Computed values

Task: estimate the DFT-HSE06 result for Zn3V2O8 (R-3m).
Answer: computed band gap 4.52 eV
Experiment gives Zn3V2O8 (Cmce) a band gap of 2.96 eV (powder, UV-vis absorption edge with integrating sphere).

Q: What does DD-r2SCANH with spin-orbit coupling give for Cs2TlP7 (Cm)?
A: The computed band gap is 2.66 eV.

Q: What does DFT-HSE06 give for SrPt2As2 (P21/c)?
A: The computed band gap is 0.63 eV.
Measurements on SrPt2As2 (CaBe2Ge2 type, P4/nmm) find a band gap of 0 eV (a metal, no gap).

Q: What does DFT-HSE06 give for Sr2EuMgSi2O8 (P-3)?
A: The computed band gap is 3.26 eV.

Task: estimate the HSEsol result for Ag3Sn3Ge2As6 (I-43m).
Answer: computed band gap 1.26 eV

Q: What does DD-RSH-CAM with spin-orbit coupling give for ScNbO4 (I41md)?
A: The computed band gap is 5.06 eV.
Experiment gives ScNbO4 (monoclinic wolframite-type, P2/c) a band gap of 4.8 eV (powder, UV-vis diffuse reflectance).

Task: estimate the DFT-r2SCAN result for CaPt3O6 (C2/m).
Answer: computed band gap 1.40 eV

Task: estimate the r2SCAN+rVV10 result for Cs2Au (I4/mmm).
Answer: computed band gap 0.00 eV